First-principles data

Al2Ga2O8Sn in C2/m, under uniaxial strain of +2% in the [001] direction; revPBE; mean electron effective mass: 0.31 electron masses
C5Hf2Si3 in P3m1, (11-20) biaxial strain, ε = +2%; GGA-PBEsol; strain normal to the (11-20) plane: -1.098 %
NaCl-type sodium bromide, +1.5% biaxial strain in (111), no Poisson relaxation; GGA-PBE; lowest optical phonon at the zone centre (negative if imaginary): 115.5 cm⁻¹; mean electronic relative permittivity: 2.803; long-wavelength refractive index (mean over directions): 1.674; birefringence (extraordinary less ordinary index): 0.000 [expt.: unstrained NaBr (Fm-3m): electronic permittivity 2.6 (table mostly at 300 K), refractive index 1.641 (at 589 nm, 298 K)]
Ba2O6PbZr in P4/mmm, (110) biaxial strain, ε = -0.5%; HSE06@PBE; theoretical smallest direct gap: 3.158 eV
ScZnInO4 in R3m; PBE+U; mean electron effective mass: 0.28 electron masses
Al4Ga3P7 in R3m, R3m-ordered, unlike-pair fraction 29%; GGA-PBEsol; formation energy: -0.5 eV per atom
CsHgAs3O6 in R3; r²SCAN; hole mass (harmonic mean over directions): 0.933 m_e
La3O9Sc2Ti in Cmmm; r²SCAN; net magnetic moment: 0.1 μB per atom
CdZnTe2 in P3m1, +1.5% biaxial strain in the (0001) plane; GGA-PBE; lattice constant a: 4.576 Å; lattice constant c: 7.393 Å; density: 5.362 g/cm³; mean distance to the nearest neighbour: 2.742 Å; shortest distance from Te to its first shell of neighbours: 2.684 Å; longest distance from Te to its first shell of neighbours: 2.862 Å
ordered Cd0.25Zn0.75S in P3m1, (0001) biaxial strain, ε = -1.5%; PET-OMat-S+D3(BJ) (machine-learned potential); energy relative to the unstrained cell: 3.873 meV/atom; mean in-plane stress, positive in tension: -2.019 GPa
AlBGa2N4 in Pm; rSCAN; mean electron effective mass: 0.35 electron masses
ordered Mg0.25Zn0.75O in Pm, applied [001]–[100] shear of +1.5%; PBE0@PBE; theoretical band gap: 3.8 eV [expt.: Mg0.25Zn0.75O (alloy, P63mc): band gap 3.83 eV (film, optical absorption)]
ordered Hg0.5Zn0.5Te in P3m1; PET-OMAD-S (machine-learned potential); volume: 31 Å³ per atom
LiCuO2 in C2/m, at 10 GPa; GGA-PBEsol; volume: 8 Å³ per atom
CdHgSe3Zn in P3m1; PET-OMat-S+D3(BJ) (machine-learned potential); lowest optical phonon at the zone centre (negative if imaginary): 18.36 cm⁻¹
FeHSe2 in Pnnm, (100) biaxial strain, ε = +4.5%; DFT-LDA; longest distance from Se to its first shell of neighbours: 1.705 Å; strain normal to the (100) plane: -4.212 %
cubic BaZrO3 in Pm-3m, -1.6% uniaxial strain along [110]; r²SCAN; energy relative to the unstrained cell: 3.212 meV/atom; uniaxial stress, positive in tension: -3.996 GPa
Al2Ni5Pt in R-3m, at 4 GPa; WC; density of states within about 0.2 eV of the Fermi level: 0.758 states/eV per atom
Ba2ZrTiO6 in P4/mmm, -1% uniaxial strain along [001]; GGA-PBEsol; mean transverse strain: 0.233 %
magnesium bromide in Cmcm, lattice parameters set to MgCl2 values; HSE06@PBE; theoretical band gap: 4.1 eV [expt.: unstrained MgBr2 (P-3m1): band gap 8.2 eV]
hcp Ru in P63/mmc, at 2 GPa; PET-OMat-S (machine-learned potential); volume: 14 Å³ per atom [expt.: Ru (P63/mmc) at ambient pressure: volume 13.55 Å³/atom (diffraction)]
I2LuO2Sc in P4mm; SevenNet-l3i5+D3(BJ) (machine-learned potential); formation energy: -2.8 eV per atom
Co4Pt2TiNiAl8 in Imm2; PW91; density of states within about 0.4 eV of the Fermi level: 0.542 states/eV per atom
Ag3In in P-3m1; vdW-DF; formation energy: 0.1 eV per atom
CSi5Sn2 in Cmm2; MACE-MPA-0 (machine-learned potential); volume: 21 Å³ per atom
PtPdNi2Ge4 in Pm; vdW-DF-cx; density of states within about 0.2 eV of the Fermi level: 0.348 states/eV per atom
HfVS4, sheet; HSEsol (remark: doubtful: this k-mesh is coarse for a metal); work function: 6.3 eV
NiAs-type cobalt arsenide; PET-OMat-S (machine-learned potential); volume: 14 Å³ per atom [expt.: CoAs (Cmcm): volume 13.43 Å³/atom (diffraction)]
HfO6Zr2 in Immm; HSE06@PBE; theoretical band gap: 5.5 eV
TaCu in R-3m; GGA-PBE; density: 12.91 g/cm³; mean distance to the nearest neighbour: 2.801 Å; lattice constant a: 2.801 Å; lattice constant c: 13.88 Å; mean distance from the Ta site to its 12 nearest neighbours: 2.812 Å
Ta2MoReS8 in Cm; PBE+D3(BJ) (remark: doubtful); density of states within about 0.4 eV of the Fermi level: 0.247 states/eV per atom
As2Co2Sr in I4/mmm; r²SCAN; net magnetic moment: 0.3 μB per atom